Calculated properties

Task: estimate the r2SCAN0 result for hcp erbium (remark: 4f moments left out).
Answer: net moment 0.7 μB per atom
As measured, it has a saturation moment per atom of 9.1 μB (0 K).

Task: estimate the DFT (PBEsol) result for Ni2B (I4/mcm).
Answer: volume 8 Å³ per atom
When it is measured, the volume is 8.82 Å³/atom (diffraction).

Q: What does r2SCAN+D3 give for zincblende zinc sulfide (No. 216)?
A: The lattice constant a is 5.362 Å.
As measured, ZnS (F-43m) has a = 5.41 Å (cubic, 300 K).

Q: What does r2SCANh give for C40 tantalum disilicide?
A: The energy of formation is -0.5 eV per atom.
In the lab, TaSi2 (P6422) shows a formation enthalpy of -119.2 kJ/mol, or -0.4118 eV/atom (hexagonal).

Q: What does SCAN give for cubic LaRu4P12 (No. 204)?
A: The volume is 15 Å³ per atom.

Task: estimate the MS2 result for RTP (rubidium titanyl phosphate).
Answer: volume 14 Å³ per atom
Measurements on it find a volume of 14.00 Å³/atom (diffraction).

Task: estimate the HSE06+D3 result for orthorhombic yttrium orthoaluminate (No. 62).
Answer: elastic constant C33 405 GPa, elastic constant C44 154 GPa and elastic constant C66 179 GPa

Task: estimate the r2SCAN+D3 result for hexagonal Lu5In3 (No. 193).
Answer: volume 26 Å³ per atom

Task: estimate the DFT (PBE) result for MnAl2O4 spinel (Fd-3m).
Answer: elastic constant C33 253 GPa, elastic constant C44 92.6 GPa and elastic constant C66 92.6 GPa
Experimentally, it has a C44 of 124.9 GPa (single crystal, Brillouin scattering).

Q: What does optB86b-vdW give for alpha-lithium oxide?
A: The isotropic shear modulus is 71.5 GPa, the isotropic Young's modulus is 166 GPa, the isotropic Poisson's ratio is 0.162, the elastic constant C11 is 206 GPa, the elastic constant C12 is 19.7 GPa and the elastic constant C13 is 19.7 GPa.
In the lab, it shows a Young's modulus of 140 GPa (ceramic), a C11 of 202 GPa (300 K, inelastic neutron scattering) and a C12 of 21.5 GPa (300 K, inelastic neutron scattering).

Task: estimate the HSE06 hybrid DFT result for wolframite-type MnMoO4 (P2/c) (on the r2SCAN structure) (remark: on the structure from r²SCAN, of the electrons alone, at long wavelengths).
Answer: refractive index 2.48 and birefringence 0.274
Experiment gives MnMoO4 (C2/m) a refractive index of 2.11 (mean index, strongly birefringent).

Q: What does B3LYP give for PbCl2-type stannous chloride (remark: it relaxed far from the starting structure)?
A: The volume is 35 Å³ per atom.
Experimentally, it has a volume of 26.49 Å³/atom (diffraction).

Task: estimate the PBE+D3 result for α-Bi2O2(SeO3) (Aem2).
Answer: volume 16 Å³ per atom
Experimentally, Bi2O2(SeO3) (Aem2) has a volume of 15.91 Å³/atom (293 K, diffraction).

Q: What does r2SCAN meta-GGA give for rhombohedral YbFe2O4 (No. 166)?
A: The volume is 12 Å³ per atom.
Experimentally, YbFe2O4 (R-3m) has a volume of 12.33 Å³/atom (diffraction).

Task: estimate the PET-OMATPES (a learned potential that was trained on r2SCAN), at its own relaxed structure and not DFT's result for CsCl-type ScPt.
Answer: energy of formation -1.3 eV per atom
Experimentally, it has a formation enthalpy of -209.6 kJ/mol.

Task: estimate the HSE06 hybrid DFT result for cubic cadmium sulfide (No. 216).
Answer: energy of formation -0.8 eV per atom
Experiment gives CdS (F-43m) a formation enthalpy of -147.6 kJ/mol (powder, 298 K, oxide melt drop solution calorimetry).

Q: What does BLYP give for brucite Mg(OH)2 (P-3m1)?
A: The static permittivity is 6.
Experimentally, it has a static permittivity of 8.9 (brucite).

Task: estimate the r2SCAN meta-GGA result for cubic Pd2ZrGa (No. 225).
Answer: cohesive energy 4.93 eV per atom

Task: estimate the AM05 result for antifluorite lithium sulfide.
Answer: lattice constant a 5.685 Å
Experiment gives Li2S (Fm-3m) a = 5.71 Å (fluorite, X-ray diffraction).

Task: estimate the HSE06 hybrid DFT result for bixbyite In2O3 (Ia-3).
Answer: energy of formation -1.7 eV per atom
As measured, it has a formation enthalpy of -925.27 kJ/mol (298 K).

Q: What does B3LYP give for sulvanite Cu3VS4 (No. 215) (at the r²SCAN equilibrium geometry)?
A: The calculated least direct gap is 2.75 eV.

Q: What does r2SCAN+rVV10 give for M'-yttrium tantalate (No. 13)?
A: The lattice constant a is 5.105 Å, the lattice constant b is 5.427 Å, the lattice constant c is 5.293 Å and the cell angle β is 96.45 degrees.
As measured, it has a = 5.109, c = 5.296 Å (powder, synchrotron X-ray diffraction, on the paper's own axes).

Q: What does PBE+U give for Co4Nb2O9 (P-3c1)?
A: The spin moment of Co is 2.55 μB.
As measured, it has an ordered moment of 2.32 μB (trigonal, for Co, neutron diffraction).

Task: estimate the DFT (PBE) result for orthorhombic BaFeF4 (No. 36).
Answer: lattice constant a 4.323 Å, lattice constant b 15.161 Å and lattice constant c 5.793 Å
Experiment gives it a = 4.24 Å (on the paper's own axes).

Task: estimate the G0W0 and the Bethe-Salpeter equation, for the lowest exciton, which may be dark or indirect result for hexagonal perovskite Ba5Ta4O15 (at the r²SCAN equilibrium geometry).
Answer: calculated optical gap 4.53 eV
In experiments on it, the optical gap is 4.06 eV (undoped).

Task: estimate the LAK result for ulexite (NaCaB5O6(OH)6·5H2O).
Answer: calculated least direct gap 5.54 eV

Task: estimate the BLYP result for TiRh (P4/mmm).
Answer: longitudinal speed of sound 5.23 km/s, transverse speed of sound 2.13 km/s and Debye temperature 287 K
Experimentally, TiRh (phase not stated) has a Debye temperature of 383 K (calorimetric).

Task: estimate the r2SCAN+D4 result for monoclinic antimony telluroiodide (No. 12).
Answer: volume 36 Å³ per atom
Experimentally, it has a volume of 34.63 Å³/atom (diffraction).

Q: What does vdW-DF3-opt2 give for orthorhombic ErBiW2O9 (No. 62)?
A: The volume is 14 Å³ per atom.
Experiment gives it a volume of 13.79 Å³/atom (293 K, diffraction).

Q: What does PET-OMATPES (a learned potential that was trained on r2SCAN), at its own relaxed structure and not DFT's give for stibnite antimony trisulfide (No. 62)?
A: The energy of formation is -0.3 eV per atom.
In the lab, it shows a formation enthalpy of -36 kcal/mol, or -0.312 eV/atom (298 K).

Task: estimate the B3LYP result for orthorhombic barium magnesium fluoride (No. 36).
Answer: calculated band gap 9.3 eV
When it is measured, the optical gap is 9.5 eV (absorption onset from transmission and excitation spectra).

Task: estimate the rev-vdW-DF2 result for orthorhombic BaAg2SnS4 (No. 23).
Answer: volume 25 Å³ per atom
Experimentally, it has a volume of 24.78 Å³/atom (diffraction).